Calculated properties

formula & space group & case & theory & remark & result & measured \\
\hline
(0001) alpha-quartz GeO2 surface & - & 5.7 Å slab & PBE+D3(BJ) & - & IP 8.1 eV & - \\
orthorhombic ordered Si0.5Ge0.5 & #44 & P_{Ge}, -1.2% (110) epitaxial strain, dopant fraction 1/16 & DFT (PBE) & - & calculated largest energy gap near the Fermi level 0.456 eV; calculated ε(lowest unoccupied) − ε(highest occupied) 0.000 eV & Si0.5Ge0.5 (alloy, amorphous): optical gap 1.43 eV (film, hydrogenated a-Si,Ge:H, about 50 at.% Ge, magnetron sputtered, Tauc plot) \\
CuPt-ordered InAlP2 & R3m & (11-20) surface, 8.0 Å film & DFT (PBE) & - & IP 5.7 eV & - \\
(11-20) rhombohedral Hf2CoAuSn2 surface & #160 & 8.8 Å slab & DFT-LDA & doubtful: it includes the strain energy of another functional's geometry & surface formation energy 2.2 J/m^2 & - \\
(010) monoclinic ordered Ga0.25Al0.75P0.25Sb0.75 surface & #8 & 6.3 Å slab & DFT (PBEsol) & - & surface formation energy 0.7 J/m^2 & - \\
(10-10) 4H-ZnSe surface & - & 6.9 Å slab & DFT (r2SCAN) & - & IP 5.9 eV & ZnSe (F-43m): ionisation energy 6.7 eV (approximate value) \\
hexagonal MgB2 & - & - & DFT (PBE) & - & average volume per atom 10 Å3/atom & volume 9.68 Å³/atom (diffraction) \\
WReS2Se2 & Pm & - & PBE+D3(BJ) & - & mean interatomic distance between selenium and its 3 nearest neighbouring atoms 2.537 Å & - \\